We ran GW (G₀W₀@r2SCAN) on Tl$_4$CdHgSi$_2$Se$_8$ (space group P$\bar{4}$2m, No. 111) (on the lattice of Tl4CdHgSi2Te8) and found that its calculated lowest direct bandgap is 1.932 eV and its median photon energy hν for optical transitions is 5.067 eV.
We ran rigid-ion Morse (force field) on cubic BaTiO3 (space group Pm-3m) and found that its mean atomic volume is 12.8 Å³/atom. As measured, it has a volume of 13.61 Å³/atom (diffraction).
We ran DFT (LDA) on RhNi$_2$Sn (space group P4/mmm, No. 123) (remark: doubtful: the smearing may have much effect on the result) and found that its net magnetization is 0.00 μ_B/atom.
When CsAlAsH (space group P3m1, No. 156) (+1.6% biaxial strain in the (0001) plane) is calculated with PET-OMat-S+D3(BJ) (machine-learned potential), the mean atomic volume is 25.0 Å³/atom.
When PbMg$_2$ZnSe$_4$ (space group Pm, No. 6) (on the lattice of PbCd2ZnSe4) is calculated with DFT-r2SCAN, the calculated lowest direct bandgap is 2.196 eV.
We ran r2SCAN+rVV10 on C20H16Cl4Cu4As4 (space group P-1) (remark: doubtful) and found that its harmonic average of the effective mass of holes over crystal directions is 6.661 m_e.
We ran r2SCAN+rVV10+SOC on GaOBr (space group Pmmn, No. 59) and found that its mean atomic volume is 17.5 Å³/atom.
When Pt$_3$Ni$_3$Cd$_2$ (space group Pmmm, No. 47) (spins ferromagnetic) is calculated with DFT-PBEsol, the formation enthalpy is -0.06 eV/atom.
When Zn3PbHg2S6 (space group P1) (on the lattice of Zn3CdHg2S6) is calculated with DFT-HSE06, the B$_0$ is 75 GPa.
When BaVAsO$_6$ (space group P$\bar{3}$1c, No. 163) is calculated with DFT-PBEsol, the mean atomic volume is 13.8 Å³/atom.
We ran SG4 on KTaSe$_2$ (space group P6$_3$/mmc, No. 194) and found that its CBM effective mass is 0.65 m_e.
We ran DFT (LDA) on BaSrGa$_4$ (space group P2/m, No. 10) (remark: doubtful: it includes the strain energy of another functional's geometry) and found that its formation enthalpy is -0.56 eV/atom.
We ran DFT-PBEsol on MgSc2Fe (space group P4/mmm) (-2% biaxial strain in the (001) plane) and found that its mean atomic volume is 18.6 Å³/atom.
We ran DD-r2SCANH on GeO (space group P6$_3$mc, No. 186) and found that its calculated bandgap is 2.45 eV.
When TlI-type SnS (+1% biaxial strain in the (001) plane) is calculated with DFT-PBEsol, the calculated bandgap is 0.00 eV. Experiment gives unstrained SnS (orthorhombic, Pnma) a band gap of 1.08 eV (single crystal, 300 K, indirect, optical absorption).
When WSn2PtS8 (space group P2/m) is calculated with r2SCAN+rVV10, the W-site bond length averaged over the 6 nearest neighbours is 2.429 Å.